First-principles data

triclinic SrAg2SiO3Se (space group P1); r²SCAN; CBM effective mass: 0.27 m₀
orthorhombic Ca3SnF2 (space group Cmcm); SevenNet-l3i5 (machine-learned potential); formation enthalpy: -2.21 eV atom⁻¹
tetragonal MnCo2Pt9 (space group P4/mmm); r²SCAN (remark: without LO-TO splitting); highest-frequency Γ mode without LO–TO splitting: 209 cm^-1
trigonal KTlZn2P2 (space group P-3m1), on the lattice of RbTlZn2P2; PBEsol; GH: 25.61 GPa; Hill-averaged Young's modulus: 63.10 GPa; c11: 114.3 GPa; c12: 37.48 GPa; c13: 11.50 GPa
rhombohedral GeSn8C (space group R3m), at 1.5 GPa; BEEF-vdW; DOS near EF (about ±0.2 eV): 0.220 states/eV per atom
chalcopyrite CuGaS2 (space group I-42d); HSE06; theoretical band gap: 2.20 eV; vs experimental value: band gap = 2.43 eV
Ge8SiC7 (space group P3m1), -0.8% biaxial strain in the (0001) plane; r²SCAN; DOS near EF (about ±0.4 eV): 0.227 states/eV per atom
tetragonal LaCu6As2 (space group P4/mmm); revTPSS; DOS near EF (about ±0.2 eV): 0.374 states/eV per atom
tetragonal Cd4HgSeTe4 (space group I4mm); LDA; volume per atom: 25.8 Å^3/atom
LaAg2GeSb (space group P4/nmm); PBEsol (remark: without LO-TO splitting); highest-frequency Γ mode without LO–TO splitting: 196 cm^-1
monoclinic Ag2ZnSiO4 (space group C2/m); MACE-MPA-0 (machine-learned potential); softest optical mode frequency at q = 0 (negative if unstable): 84.48 cm^-1
Ag2ZnO4 (space group Fd-3m); HSE12s (remark: doubtful: a missing or small moment may come from starting with too little spin, or none); theoretical band gap: 0.00 eV
C10H22 (space group P-1), at 1.5 GPa; r²SCAN+D3(BJ) (remark: doubtful); mh* (harmonic average over directions): 2.072 m₀
orthorhombic Mg2Cd2S3Se (space group Amm2); PET-OMat-S (machine-learned potential); volume per atom: 25.5 Å^3/atom
monoclinic CaCdCu4O6 (space group P21/m); SevenNet-l3i5 (machine-learned potential) (remark: without LO-TO splitting); highest-frequency Γ mode without LO–TO splitting: 558 cm^-1
tetragonal Mg2ZrRh4Ge (space group P4/mmm); PBEsol; DOS near EF (about ±0.2 eV): 0.270 states/eV per atom; GH: 68.71 GPa; Hill-averaged Young's modulus: 182.1 GPa; c11: 262.7 GPa; c12: 107.4 GPa; c13: 150.2 GPa
triclinic C12H10Cl2HgN2O4 (space group P-1); LDA (remark: doubtful); mh* (harmonic average over directions): 2.784 m₀
rhombohedral FePt3 (space group R-3m); r²SCAN; DOS near EF (about ±0.2 eV): 0.839 states/eV per atom; average Fermi velocity: 4.857 10⁵ m/s; degree of spin polarisation around EF: -20.43 %; GH: 77.57 GPa; Hill-averaged Young's modulus: 210.1 GPa; c11: 380.8 GPa
hexagonal AgCu5 (space group P-62m); r²SCAN; bulk modulus B0: 145 GPa
tetragonal CBrN (space group I4mm), at 4 GPa; DD-RSH-CAM; theoretical band gap: 7.26 eV
Pt2AuAl (space group P4/mmm); PBEsol; volume per atom: 15.0 Å^3/atom
tetragonal VCr7 (space group I4/mmm), at 4 GPa; HSE06; volume per atom: 11.1 Å^3/atom
CsRbH2 (space group P4/mmm); PBEsol+D3(BJ); CBM effective mass: 0.36 m₀
monoclinic Co5Pd2Ni5 (space group C2/m), -1% biaxial strain in the (010) plane; r²SCAN; maximum distance from Ni to its first-shell neighbors: 2.635 angstrom; out-of-plane strain normal to (010): 1.161 %
TiZrSnS6 (space group R3); r²SCAN; theoretical band gap: 0.60 eV
PbZn4Te5 (space group I4/mmm); MACE-MPA-0 (machine-learned potential); formation enthalpy: -0.18 eV atom⁻¹
monoclinic Ca2Ti2SnO8 (space group C2/m), -3% uniaxial strain along [001]; HSE06 (remark: doubtful); mh* (harmonic average over directions): 2.425 m₀
W3Si2 (space group P4/mbm), +2% biaxial strain in the (001) plane; PBEsol; theoretical band gap: 0.00 eV
Sr6IrO (space group P-31m), +1.6% uniaxial strain along [0001], other dimensions held; LDA+SOC; theoretical band gap: 0.00 eV
tetragonal CaTiO3, -1.5% biaxial strain in the (001) plane; PET-OMat-S (machine-learned potential); volume per atom: 11.3 Å^3/atom; vs experimental value: unstrained CaTiO3 (I4/mcm): volume = 11.76 Å³/atom (298 K, diffraction)
InGa3P2Sb2 (space group Cmm2); r²SCAN; polycrystalline transverse sound velocity: 2.731 km s⁻¹; Debye temperature ΘD from the average sound velocity: 305.7 K
monoclinic Cu4MgSn (space group C2/m); PBEsol; volume per atom: 14.2 Å^3/atom